{"compound": "Co3Si", "space_group": "Pm-3m", "method": "SevenNet-l3i5 (machine-learned potential)", "lowest zone-center optical phonon frequency (negative if imaginary) [cm^-1]": 160.7}
{"compound": "PbGa₂BaO₆", "space_group": "R-3", "method": "DFT-PBEsol", "average electron effective mass [m0]": 0.37}
{"compound": "VP", "space_group": "P63/mmc", "system": "started as wurtzite", "method": "PET-MAD-S 1.6 (machine-learned potential)", "total energy with respect to the NiAs structure type [meV/atom]": 357.3}
{"compound": "InAgAuSn", "space_group": "P4₂/mmc", "method": "r2SCAN+SOC", "heat of formation [eV atom⁻¹]": 0.0}
{"compound": "CdSi", "space_group": "Cmcm", "method": "DFT-r2SCAN", "theoretical energy gap [eV]": 0.0}
{"compound": "MgRb₄P₂", "space_group": "R-3m", "method": "DFT-PBEsol", "directionally averaged hole effective mass (harmonic mean) [m0]": 2.119, "VRH shear modulus G [GPa]": 6.77, "VRH Young's modulus [GPa]": 17.65, "elastic stiffness c11 [GPa]": 25.98, "elastic stiffness c12 [GPa]": 9.80}
{"compound": "Zn₃CuTe₄", "space_group": "P-43m", "system": "(110) biaxial strain, ε = -2%", "method": "DFT-PBEsol", "D(E) averaged from about 0.2 eV below to about 0.2 eV above E_F [states/eV per atom]": 0.448, "E(ε) − E(0) [meV/atom]": 5.595, "average in-plane stress (tensile positive) [GPa]": -1.719}
{"compound": "HgPbNa₂Cl₆", "space_group": "R3", "method": "SOGGA", "theoretical E_g (direct) [eV]": 2.628}
{"compound": "RhW", "space_group": "P4/nmm", "method": "DFT (LDA)", "mean atomic volume [Å3/atom]": 14}
{"compound": "Tl₂SrP₂", "space_group": "P6₃/mmc", "method": "DFT-PBEsol", "elastic stiffness c44 [GPa]": 25.86, "Voigt-Reuss-Hill Poisson ratio ν_VRH": 0.248, "polycrystalline longitudinal elastic wave velocity v_l [km s⁻¹]": 3.550, "transverse elastic wave velocity in the polycrystal [km s⁻¹]": 2.056, "Debye temperature Θ_D from the average sound velocity [K]": 226.2}
{"compound": "BP", "space_group": "P6₃/mmc", "expt.": "BP (F-43m): formation enthalpy = -115 kJ/mol, or -0.598 eV per atom (give or take 0.024, from β-rhombohedral boron and white phosphorus, at 298 K, by fluorine combustion calorimetry)", "method": "DFT (LDA)", "heat of formation [eV atom⁻¹]": 0.7}
{"compound": "PdSeO4", "space_group": "C2/c", "system": "on the lattice of PdSO4", "method": "DFT-HSE06", "theoretical energy gap [eV]": 3.4}